DFT results

We ran MACE-MPA-0 (machine-learned potential) on Hg4S2SeTe (Cm, no. 8) and found that its volume is 31 Å³/atom. We ran rev-vdW-DF2 on Ge2SSe (Pmc21, no. 26) and found that its volume is 22 Å³/atom. When cubic InN is calculated with DFT (PBEsol), the volume is 16 Å³/atom. Experimentally, InN (P63mc) has a volume of 15.39 Å³/atom (diffraction). When delta-GaSe is calculated with PBE+D4, the volume is 24 Å³/atom. Experimentally, GaSe (P63mc) has a volume of 24.41 Å³/atom (diffraction). We ran DFT (PBE) on Li (Fm-3m, no. 225) and found that its volume is 20 Å³/atom. In the lab, it shows a volume of 21.35 Å³/atom (diffraction). We ran PET-OMat-S (machine-learned potential) on Hf2ZrC3 (Immm, no. 71) and found that its volume is 13 Å³/atom. We ran DFT (PBEsol) on AlBP2 (P-4m2, no. 115) and found that its volume is 16 Å³/atom. When Sb2AsPO8 (Pm, no. 6) is calculated with SevenNet-0+D3(BJ) (machine-learned potential), the volume is 14 Å³/atom. When ZrTi3S8 (Cmmm, no. 65) is calculated with PET-OMat-S (machine-learned potential), the volume is 21 Å³/atom. When Ta (Im-3m) is calculated with DFT (PBEsol), the volume is 18 Å³/atom. As measured, Ta (Im-3m) has a volume of 18.06 Å³/atom (diffraction). When Pt2GeSi (P21/m, no. 11) is calculated with DFT (PBE), the volume is 16 Å³/atom. When TaCl4 (C2/m) is calculated with MACE-MPA-0+D3(BJ) (machine-learned potential), the volume is 25 Å³/atom. Experiment gives it a volume of 24.57 Å³/atom (diffraction). When zinc-blende AlP (F-43m) is calculated with PET-OMAD-S+D3(BJ) (machine-learned potential), the volume is 20 Å³/atom. We ran DFT (PBE) on W3Ge2Si4 (C2/m, no. 12) and found that its volume is 14 Å³/atom. When InGaN2 (R3m, no. 160) is calculated with GFN1-xTB (tight binding), the volume is 15 Å³/atom. When In2H2ClF3 (Fmmm, no. 69) is calculated with PET-MAD-S 1.6 (machine-learned potential), the volume is 18 Å³/atom.